Simulation summary

γ-CuBr [F-43m] was studied in HSE06 hybrid DFT, where its calculated band gap equals 2.16 eV. When it is measured, the band gap is 3.05 eV (zinc blende, 298 K).
Within r²SCAN+rVV10, Pb₂OF₂ [P4₂/mcm] is found to have a calculated band gap of 3.04 eV.
Within r2SCAN meta-GGA, ThMnRh₂ [Fm3̄m] is found to have a calculated band gap of 0.00 eV.
Within HSE06 hybrid DFT, NiAs-type barium oxide [P6₃/mmc] is found to have a calculated band gap of 3.81 eV. In the lab, BaO (rocksalt, Fm-3m) shows a band gap of 4.0 eV.
Within HSE06 hybrid DFT, ordered GaSn₀.₅Ge₀.₅O₄B [P2₁/m] is found to have a calculated band gap of 4.01 eV.
PS [C2/m] was studied in HSE06+D3, where its calculated band gap equals 1.39 eV.
Li₃NbS₄ [P4̄3m] was studied in HSE06 hybrid DFT, where its calculated band gap equals 3.76 eV.
Within HSE06 hybrid DFT, La₃SbO₆ [Cmc2₁] is found to have a calculated band gap of 3.60 eV.
Within DD-r²SCANH with spin-orbit coupling, CsNbWO₆ [Cc] is found to have a calculated band gap of 5.08 eV. When CsNbWO6 (alloy, Fd-3m) is measured, the band gap is 3.5 eV (diffuse reflectance).
Within HSE06 hybrid DFT, YTiNbO6 [P21/m] is found to have a calculated band gap of 4.47 eV.
Cs₂ThI₆ [Fm3̄m] was studied in HSE06 hybrid DFT, where its calculated band gap equals 3.83 eV.
Within r2SCAN meta-GGA, ZnSi₂O₅ [Cmme] is found to have a calculated band gap of 4.89 eV.
boron nitride (BN) [P6̄m2] was studied in HSE06 hybrid DFT, where its calculated band gap equals 5.13 eV. Measurements on BN (phase not stated) find a band gap of 6.0 eV.
AgAuI₂ [P4̄m2] was studied in HSE06 hybrid DFT, where its calculated band gap equals 1.51 eV.
Within an optimally tuned hybrid with spin-orbit coupling, IrSi₃P₃ [Cm] is found to have a calculated band gap of 1.78 eV. When it is measured, the smallest direct gap is 1.8 eV (powder, diffuse reflectance).
KMg(CO₃)F [P6̄] was studied in HSE06 hybrid DFT, where its calculated band gap equals 7.01 eV.